rhombohedral ordered Sn0.1875Ge0.75Si0.0625 in R3m / SevenNet-l3i5 (machine-learned potential) / volume 26 Å³ per atom
tetragonal Cr4BC in P4/mbm / PET-OMat-S (machine-learned potential) / shear modulus (Hill average) 172.3 GPa / Young's modulus (Hill average) 430.9 GPa / elastic constant C11 543.0 GPa / elastic constant C12 158.6 GPa / elastic constant C13 176.5 GPa / elastic constant C33 485.8 GPa
M-TaYO4 / DFT-PBEsol / density 7.641 g/cm³ / mean distance to the nearest neighbour 1.966 Å / lattice constant a 6.937 Å / lattice constant b 10.90 Å / lattice constant c 5.042 Å / β of the conventional cell 130.4 ° [experiment: b = 10.922 Å (powder X-ray diffraction, on the paper's own axes); TaYO4 (phase not stated): density = 7.5 g/cm³ (Nb-activated phosphor)]
tetragonal C2HgN2 in I-42d, at a pressure of 2 GPa / HSE06+D3 / computed band gap 6.0 eV
orthorhombic ordered Al0.625Ga0.375N in C222, +1.5% [100] uniaxial strain, lateral dimensions fixed / DFT-r2SCAN / mean electron mass 0.34 electron masses
trigonal InGeO3 in P-31m / PBEsol+D3 / hole mass (harmonic mean over directions) 0.824 m_e
33R-SiC in R3m, at 12 GPa / EV93 / computed band gap 2.1 eV [experiment: SiC (33R, R3m) at ambient pressure: band gap = 3.0 eV (4.2 K)]
orthorhombic Ga4Ag2YCa in Amm2, -4.5% uniaxial deformation along [100] / OFR2 / density of states within about 0.2 eV of the Fermi level 0.297 states/eV per atom
hexagonal Cu15Pt in P-6m2 / DFT-HSE06 / energy of formation 0.0 eV per atom
triclinic B5P2AsSb2 in P1, ordering with P1 symmetry, 56% of pairs unlike / LAK (remark: doubtful: it includes the strain energy of another functional's geometry) / energy of formation 0.0 eV per atom
tetragonal TaHfNa2O6 in P4/mmm / MACE-MPA-0 (machine-learned potential) / shear modulus (Hill average) 72.66 GPa / Young's modulus (Hill average) 188.8 GPa / elastic constant C11 245.3 GPa / elastic constant C12 150.1 GPa / elastic constant C13 73.81 GPa / elastic constant C33 325.3 GPa
LiAgScAlSe4 in Aem2 / DFT-HSE06 / volume 26 Å³ per atom
elpasolite BiAgCs2Br6 / DFT (LDA) / computed band gap 0.9 eV [experiment: band gap = 2.19 eV (elpasolite (double perovskite), powder, indirect)]
trigonal SnHf2S3Se3 in P3m1 / DFT-HSE06 (remark: doubtful: it includes the strain energy of another functional's geometry) / energy of formation -1.2 eV per atom
LuAuO2 in R-3m / DFT-PBEsol / static permittivity 12
rhombohedral Ga5N3Sb2 in R3m / DFT-PBEsol / density of states within about 0.2 eV of the Fermi level 0.271 states/eV per atom
TiPdGe in P-6m2 / DFT-r2SCAN / density of states within about 0.2 eV of the Fermi level 0.449 states/eV per atom / mean Fermi velocity 4.076 10⁵ m/s / shear modulus (Hill average) 62.88 GPa / Young's modulus (Hill average) 166.9 GPa / energy relative to the Pnma structure 85.62 meV/atom / Poisson's ratio (Hill average) 0.327
cubic ZnBa2SeO6 in Fm-3m / BEEF-vdW / volume 13 Å³ per atom
trigonal W2Ta2S7Te in P3m1 / OFR2 / density of states within about 0.4 eV of the Fermi level 0.414 states/eV per atom
orthorhombic AlRu6Ti5 in Immm / MACE-MPA-0 (machine-learned potential) (remark: without LO-TO splitting) / top optical phonon 327 cm⁻¹
monoclinic ZnCd3Mg2O6 in P2/m / DFT-PBEsol / computed smallest direct gap 0.741 eV
Pd2Se3 in R-3m / vdW-DF-C09 / density of states within about 0.2 eV of the Fermi level 0.346 states/eV per atom
trigonal SnY3Mg2 in P-3m1, lattice parameters set to Mg2Y3Al values / SevenNet-l3i5 (machine-learned potential) / elastic constant C44 15.68 GPa / Poisson's ratio (Hill average) 0.345 / longitudinal speed of sound in a polycrystal 4.170 km/s / transverse speed of sound in a polycrystal 2.030 km/s / elastic Debye temperature 229.6 K
rhombohedral HfCrF6 in R-3 / DFT-HSE06 / net moment 0.5 μB per atom